1. Cr2B in I4/mcm, -1% uniaxial strain along [001]: SevenNet-0 (machine-learned potential) volume per atom 9.4 Å^3/atom [expt.: unstrained Cr2B (I4/mcm): volume = 9.67 Å³/atom (diffraction)]
2. orthorhombic Ni5 V1 in Cmmm, -3% uniaxial strain parallel to [001]: PBEsol density of states within about 0.2 eV of the Fermi energy 1.083 states/eV per atom, energy difference ΔE with respect to the unstrained lattice 5.506 meV atom⁻¹, uniaxial tensile stress (negative in compression) -5.342 GPa
3. trigonal B2 Ba1 Be2 F2 O6 Zn1 in P-3, at p = 8 GPa: HSE06+BSE lowest direct exciton binding energy 1.346 eV, index of refraction at 589 nm (excitons included) 1.779
4. rhombohedral Cr1 P2 Se6 in R3: LDA (remark: doubtful: it includes the strain energy of another functional's geometry) formation energy per atom -0.10 eV per atom
5. monoclinic Co1 Fe1 Mn4 in P2_1/m: r²SCAN (remark: doubtful) formation energy per atom 0.09 eV per atom
6. tetragonal Hf2 Mn1 in I4/mmm: vdW-DF-cx density of states within about 0.2 eV of the Fermi energy 1.447 states/eV per atom, mean Fermi velocity ⟨v_F⟩ 2.512 10⁵ m/s, polycrystalline shear modulus in the Voigt-Reuss-Hill approximation 39.84 GPa, polycrystalline Young's modulus (Hill) 109.3 GPa, elastic stiffness constant C11 261.2 GPa, elastic stiffness constant C12 81.11 GPa
7. trigonal Re1 Se8 Ti3 in P-3m1: rev-vdW-DF2 total magnetic moment per atom 0.06 μ_B/atom
8. orthorhombic Co1 Li4 N2 in Immm: r2SCAN+rVV10 highest spin magnetic moment among all atomic sites 2.219 μB